Simulation summary

Formula & Space group & Case & Functional & Remark & Result & experimental value \\
\hline
NiAs-type vanadium monosulfide & - & at 7.5 GPa & r2SCAN & - & cell length a 3.124 Å; unit cell dimension c 6.019 Å; mass density 5.418 g/cm3; mean nearest-neighbour distance 2.349 Å; d_min(S–first shell) 2.349 Å; longest S–neighbour distance in the first coordination sphere 2.349 Å & VS (hexagonal, P63/mmc) at ambient pressure: a = 3.34, c = 5.79 Å, density = 4.89 g/cm³ (theoretical density) \\
HfPdNiAl & No. 164 & - & PBEsol & - & enthalpy of formation -0.74 eV per atom & - \\
stannite Cu2ZnSiTe4 & I-42m & - & PBEsol & doubtful: the gap is so narrow that the bands may be inverted & average electron effective mass 0.18 m_e & - \\
SrPtCl₆ & No. 166 & - & DD-PBE0 & - & calculated E_gap 3.39 eV & - \\
CoRh₆Ni & No. 139 & on the lattice of CoRh6Pt & HISS & - & calculated E_gap 0.00 eV & - \\
SnPt₂S₃Se₃ & No. 156 & -1.6% biaxial strain in the (0001) plane & LDA & - & hole conductivity effective mass (directional harmonic mean) 0.565 m_e & - \\
LuZr4TiGe4 & P4/m & - & PBEsol & without LO-TO splitting & highest phonon wavenumber at q = 0 (without LO–TO splitting) 254 cm⁻¹ & - \\
Li₂SrSnSe₄ & No. 121 & - & HSE06 & doubtful: it includes the strain energy of another functional's geometry & enthalpy of formation -1.28 eV per atom & - \\
C6H4ClN3 & P-1 & at 1 GPa & rVV10 & doubtful & hole conductivity effective mass (directional harmonic mean) 4.291 m_e & - \\
CCl₃F₃Ge & No. 12 & +2% uniaxial strain along [100] & SevenNet-l3i5+D3(BJ) (machine-learned potential) & - & average volume per atom 22.3 Å3/atom & - \\
Zr₆GeSb & No. 200 & - & OFR2 & - & enthalpy of formation -0.42 eV per atom & - \\
orthorhombic Bi2Se3 & Pnma & -0.75% biaxial strain in the (001) plane & PBEsol & - & energy difference ΔE with respect to the unstrained lattice 0.644 meV atom⁻¹; average in-plane stress (tensile positive) -0.484 GPa & - \\
Sb₄S₃ & No. 166 & -1% biaxial strain in the (0001) plane & BEEF-vdW & - & average volume per atom 28.4 Å3/atom & - \\
Zn₃SeTe₂ & No. 15 & - & MACE-MPA-0 (machine-learned potential) & without LO-TO splitting & highest phonon wavenumber at q = 0 (without LO–TO splitting) 181 cm⁻¹ & - \\
V₃HfCN₃ & No. 123 & - & rVV10 & doubtful & enthalpy of formation -0.94 eV per atom & - \\
ordered InAs₀.₈₇₅Sb₀.₁₂₅ & No. 115 & +1.2% biaxial strain in the (001) plane & HSE12 & - & calculated smallest direct gap 0.420 eV & - \\
antimony oxybromide & No. 129 & +4.5% biaxial strain in the (001) plane, other dimensions held & LDA (VWN) & - & average electron effective mass 0.33 m_e & - \\
Pb2Zn3S5 & R3m & at 1.5 GPa & PET-OMAD-S (machine-learned potential) & - & average volume per atom 23.3 Å3/atom & - \\
RuGe & No. 191 & - & HSEsol & - & calculated E_gap 0.00 eV & RuGe (B20 cubic, P213): band gap = 0.15 eV (ceramic, electrical resistivity) \\
ordered Zn₀.₅Hg₀.₅S₀.₇₅Te₀.₂₅ & No. 160 & - & PET-MAD-S 1.6 (machine-learned potential) & - & frequency of the lowest Γ-point optical mode (negative values denote imaginary frequencies) 23.28 cm⁻¹ & - \\
Y₂MnZrS₆ & No. 146 & - & PET-OMat-S (machine-learned potential) & - & arithmetic mean of the Voigt and Reuss shear moduli 23.02 GPa; VRH Young's modulus 61.73 GPa; elastic constant C11 100.8 GPa; elastic constant C12 61.11 GPa; elastic constant C13 44.41 GPa; elastic constant C33 86.51 GPa & - \\
Ti2Rh & I4/mmm & +3% uniaxial strain along [001], other dimensions held & BLYP & - & near-Fermi-level density of states (DOS, window half-width ≈ 0.2 eV) 0.522 states/eV per atom; avg. Fermi velocity vF 3.871 10⁵ m/s & - \\
Pd₂AgCu₂In & No. 187 & at 4 GPa & WC & - & near-Fermi-level density of states (DOS, window half-width ≈ 0.2 eV) 0.356 states/eV per atom & - \\
ordered Cd₀.₇₅Hg₀.₂₅Te & No. 42 & - & M06-SX & - & calculated E_gap 1.16 eV & Cd0.75Hg0.25Te (alloy, F-43m): optical gap = 1.03 eV (film, electrodeposited, annealed at 300 C, optical absorption) \\